DFT results

PBEsol gives HfNbTi2Si4 in Pmmm (at 7.5 GPa) an electronic density of states near the Fermi level (within about 0.2 eV) of 0.517 states/eV per atom. revTPSS predicts that intermetallic TaNi<sub>3</sub> in I4/mmm, tetragonal (lattice fixed to that of TaPd<sub>3</sub>) has a net magnetic moment μ of 0.00 μ_B/atom. PBE+D3(BJ) gives Bi<sub>2</sub>Te<sub>3</sub> (bismuth telluride) in R-3m, rhombohedral ((0001) biaxial strain, ε = -2.25%) a cell length a of 4.285 Å, a lattice constant c of 30.89 Å, a D<sub>calc</sub> of 8.120 g/cc, a mean nearest-neighbor separation of 3.084 Å, a minimum first-shell distance around Bi of 3.050 Å and a maximum first-shell Bi–neighbour separation r<sub>max</sub> of 3.221 Å. Measurements on unstrained Bi2Te3 (hexagonal, R-3m) find a = 4.383, c = 30.487 Å. Measurements on unstrained Bi2Te3 (tetradymite, R-3m) find a density of 7.7 g/cm³. PBE+D3(BJ) predicts that AlB3N4 in Imm2 (at 2 GPa) has a maximum first-shell N–neighbour separation r<sub>max</sub> of 1.565 Å and a ΔV/V<sub>0</sub> of -5.492 %. SevenNet-0 (machine-learned potential) predicts that SnSiGe<sub>2</sub> in R3m, rhombohedral has a heat of formation of 0.06 eV/atom. PBEsol gives intermetallic NiAg<sub>2</sub>In in P3m1, trigonal (P = 8 GPa) an electronic density of states near the Fermi level (within about 0.2 eV) of 0.509 states/eV per atom and a ⟨v<sub>F</sub>⟩ of 5.610 10⁵ m/s. PBEsol predicts that Co<sub>3</sub>Ni<sub>3</sub>Sn<sub>4</sub>S<sub>4</sub> (cobalt nickel tin sulfide) in Cm, monoclinic ((001) biaxial strain, ε = -1.6%) has an electronic density of states near the Fermi level (within about 0.4 eV) of 0.613 states/eV per atom, an elastic strain energy of 4.581 meV/atom and an average in-plane stress (σ<sub>xx</sub> + σ<sub>yy</sub>)/2 (tensile > 0) of -3.116 GPa. PBEsol gives Ca6N2PSb in P4/mmm (on the lattice of Ca6N2PAs) a mean nearest-neighbor separation of 2.529 Å and a mean bond length between the Sb site and its 12 nearest neighbours of 3.351 Å. PBEsol predicts that Ni<sub>2</sub>GeSi in Pmn2<sub>1</sub>, orthorhombic (+1.5% [001] uniaxial strain) has a mean atomic volume of 12.5 Å^3/atom. PET-OMAD-S (machine-learned potential) gives NiNbGe<sub>2</sub>Si<sub>2</sub> in C2, monoclinic (P = 10 GPa) a mean atomic volume of 13.6 Å^3/atom. PBE predicts that HfSe2 in I-42d (remark: doubtful) has an average electron effective mass of 1.17 m0. PBEsol gives LaBiAl<sub>2</sub>O<sub>6</sub> (lanthanum bismuth aluminum oxide) in P4/mmm, tetragonal a calculated direct band gap of 3.080 eV. SevenNet-0 (machine-learned potential) predicts that Zn<sub>2</sub>SiO<sub>4</sub> phase II ((001) biaxial strain, ε = -1%) has a mean atomic volume of 11.7 Å^3/atom. When unstrained Zn2SiO4 (R-3) is measured, the volume is 12.46 Å³/atom (diffraction). PET-OMAD-S (machine-learned potential) gives InAgP<sub>2</sub>C<sub>2</sub> in P-3m1, trigonal (P = 3 GPa) a mean atomic volume of 13.8 Å^3/atom. rev-vdW-DF2 gives SnGeSSe in Pmc21 (+1% biaxial strain in the (001) plane) an average electron effective mass of 0.28 m0. TPSS predicts that SiO<sub>2</sub> in I4<sub>1</sub>/amd, tetragonal ((100) biaxial strain, ε = +1.5%) has a calculated direct band gap of 6.826 eV. When unstrained SiO2 (P42/mnm) is measured, the optical gap is 8.75 eV (single crystal, 290 K, optical absorption threshold). rev-vdW-DF2 gives SnGeO2 in Cmc21 (at 4.5 GPa) a maximum first-shell Sn–neighbour separation r<sub>max</sub> of 2.410 Å and a ΔV/V<sub>0</sub> of -10.59 %. PBEsol gives wurtzite ZnO in P63mc a calculated E<sub>gap</sub> of 0.69 eV. In experiments on ZnO (P63mc), the band gap is 3.2 eV (300 K). PBE predicts that B1 MgSe has a VRH Poisson's ratio of 0.222, an isotropic aggregate V<sub>P</sub> of 5.322 km/s, a shear sound speed (polycrystalline) of 3.182 km/s and a θ<sub>D</sub> from elastic constants of 380.7 K. LDA predicts that Ga<sub>2</sub>InN<sub>3</sub> (gallium indium nitride) in P-3m1, trigonal has a calculated E<sub>gap</sub> of 0.29 eV. r2SCAN gives L10 IrV an electronic density of states near the Fermi level (within about 0.2 eV) of 1.036 states/eV per atom and a ⟨v<sub>F</sub>⟩ of 4.511 10⁵ m/s. PET-OMat-S (machine-learned potential) predicts that IrCoNi<sub>2</sub>Si<sub>8</sub> (iridium cobalt nickel silicide) in P4mm, tetragonal has a bulk modulus B of 154 GPa. PBE gives V6SnSb in Pm-3 (-1% biaxial strain in the (110) plane) a mean atomic volume of 15.0 Å^3/atom. SCAN gives KMoS<sub>2</sub> (potassium molybdenum sulfide) in P-1, triclinic (+1% [100] uniaxial strain) a calculated E<sub>gap</sub> of 1.00 eV. PBE gives LiOsO3 in R-3c (+0.75% biaxial strain in the (0001) plane) a calculated E<sub>gap</sub> of 0.00 eV. LAK gives Zn<sub>3</sub>Cd<sub>5</sub>S<sub>7</sub>Se in R3m, rhombohedral a calculated E<sub>gap</sub> of 1.91 eV. PBE gives La<sub>2</sub>ScGaO<sub>6</sub> (lanthanum scandium gallium oxide) in Fm-3m, cubic (remark: doubtful) a m<sub>h</sub>* (harmonic average over directions) of 0.954 m0. rigid-ion Morse (force field) gives cubic TiBaO<sub>3</sub> in Pm-3m, cubic ((111) biaxial strain, ε = -2%) a mean atomic volume of 12.4 Å^3/atom. In experiments on unstrained TiBaO3 (Pm-3m), the volume is 12.86 Å³/atom (diffraction). PBE gives SnGe in F-43m (+1% uniaxial strain along [111], other dimensions held) an electronic density of states near the Fermi level (within about 0.2 eV) of 0.064 states/eV per atom, an elastic strain energy of 0.686 meV/atom and a uniaxial stress σ (positive in tension) of 0.859 GPa. LDA predicts that hcp Al in P6<sub>3</sub>/mmc, hexagonal (relaxed from hcp) has a shear sound speed (polycrystalline) of 2.778 km/s and a θ<sub>D</sub> from elastic constants of 370.7 K. Experiment gives Al (Fm-3m) a Debye temperature of 428 K (referred to 0 K). Experiment gives Al (phase not stated) a transverse speed of sound of 3.13 km/s (isotropic average). PBE predicts that Cd<sub>2</sub>ZnCl<sub>6</sub> (cadmium zinc chloride) in P-3m1, trigonal (+3% [11-20] uniaxial strain) has an average electron effective mass of 0.72 m0. PBEsol predicts that SrLaGaO<sub>4</sub> (strontium lanthanum gallium oxide) in I4mm, tetragonal ((110) biaxial strain, ε = +0.75%) has an elastic strain energy of 1.089 meV/atom and an average in-plane stress (σ<sub>xx</sub> + σ<sub>yy</sub>)/2 (tensile > 0) of 2.062 GPa.